Crystal, Symmetry, System, experiment, Functional, Remark, Result
BaPt2InSn, P21/m, -, -, SevenNet-0 (machine-learned potential), -, minimum optical phonon frequency ω_min at the Γ point (imaginary modes negative) 31.26 1/cm
Pd₄Ni₂Si₇Ge, "Cm, No. 8", -, -, HSE06 hybrid DFT, doubtful: it includes the strain energy of another functional's geometry, formation energy -0.35 eV per atom
1T-palladium diselenide, -, "Pt_Pd defect, substitution level 1/9", -, r2SCAN+rVV10, -, lattice parameter a 3.747 Å; c-axis length 4.942 Å; mean distance between the dopant and its 6 nearest neighbours 2.506 Å; relative change in volume per atom 0.474 %
Zr₈CN₇, "P4/mmm, No. 123", -, -, HISS, -, density of states within about 0.4 eV of the Fermi energy 0.247 states/eV per atom
1T-niobium disulfide, -, "C_S defect, dopant: C, 12.5%", -, r2SCAN+rVV10, -, density of states within about 0.4 eV of the Fermi energy 0.347 states/eV per atom
Mg₃Cd₄S₆Se, "Cm, No. 8", "Ga_Cd defect (site 1 of 4), substitution level 1/8", -, HSE06 hybrid DFT, -, calculated largest gap near E_F 2.445 eV; calculated HOMO-LUMO energy gap ΔE_HL 0.000 eV
Y₅Al₃C₄, "P4/mbm, No. 127", "Si_C defect (next to 1 Al), substitution level 1/16", -, BLYP, -, density of states within about 0.4 eV of the Fermi energy 0.345 states/eV per atom
stannite-type copper zinc germanium selenide, -, "Ir_Ge defect, substitution level 1/4", -, DFT-LDA, -, calculated HOMO-LUMO energy gap ΔE_HL 0.000 eV
Zr₄CSb₂As, "P-3m1, No. 164", "(11-20) facet, thickness t = 9.0 Å", -, r2SCAN meta-GGA, -, electron work function 4.05 eV
LaYPdCu, F-43m, "(110) surface, 5.0 Å film", -, optPBE-vdW, -, electron work function 2.92 eV
RbAlF₂Cl₂, "P4/mmm, No. 123", -, -, DFT-LDA, -, G_VRH 38.17 GPa; E_VRH 94.81 GPa; elastic stiffness c11 142.6 GPa; elastic stiffness c12 21.36 GPa; elastic stiffness c13 34.79 GPa; elastic stiffness c33 91.32 GPa
BaAgInP₂, "C2/m, No. 12", "(100) facet, thickness t = 12.9 Å", -, DFT (PBEsol), -, conduction band minimum below the vacuum level 3.38 eV
AuCoF6, -, "neutral F vacancy (site 2 of 3) in a sheet, 32-atom cell", -, r2SCAN meta-GGA, doubtful, conduction band minimum below the vacuum level 7.42 eV
Nb₄B₂SnAs, "P-6m2, No. 187", "(11-20) facet, thickness t = 6.6 Å", -, HSE06 hybrid DFT, -, calculated band gap 0.00 eV
Sn₂OF₅, "C2/m, No. 12", "Se_O defect, substitution level 1/4", -, r2SCAN+rVV10, -, substitutional energy 3.85 eV
tantalum, "Im-3m, No. 229", -, volume 18.01 Å³/atom (diffraction), EAM (force field), -, volume 18.0 A^3/atom
Sr₂Ag, "I4/mcm, No. 140", "(101) facet, thickness t = 15.8 Å", -, r2SCAN+SOC, -, electron work function 2.54 eV
MgInBr3, Pnma, -, -, DFT (PBEsol), -, calculated lowest direct bandgap 2.151 eV
CoCu₅Al₄, "C2/m, No. 12", -, -, DFT (PBEsol), -, density of states within about 0.4 eV of the Fermi energy 0.500 states/eV per atom; electron spin polarization in an energy window around E_F -20.19 %; maximum spin magnetic moment on a single atom 0.643 Bohr magnetons
TiNbSi, "P-62m, No. 189", "(10-10) facet, thickness t = 11.7 Å", -, r2SCAN+D3(BJ), -, specific surface energy 3.06 J/m^2
Ba₄SeTe₃, "Cmmm, No. 65", -, -, HLE17, doubtful, average electron effective mass 0.49 m0
CsLiCu₂Br₄, "I222, No. 23", "(001) facet, thickness t = 13.5 Å", -, HISS+SOC, doubtful: it includes the strain energy of another functional's geometry, specific surface energy 0.06 J/m^2
TaMnNi₆, "P4/mmm, No. 123", -, -, BEEF-vdW, -, density of states within about 0.4 eV of the Fermi energy 0.650 states/eV per atom; electron spin polarization in an energy window around E_F 11.81 %; maximum spin magnetic moment on a single atom 3.617 Bohr magnetons
Fe₇Pt₆, "R-3m, No. 166", -, -, PET-OMat-S (machine-learned potential), -, elastic stiffness c44 54.16 GPa; Poisson's ratio (Voigt–Reuss–Hill average) 0.344; longitudinal acoustic velocity (polycrystalline average) 4.445 km s⁻¹; transverse wave speed c_T in a polycrystalline solid 2.167 km s⁻¹; θ_D from elastic constants 310.8 K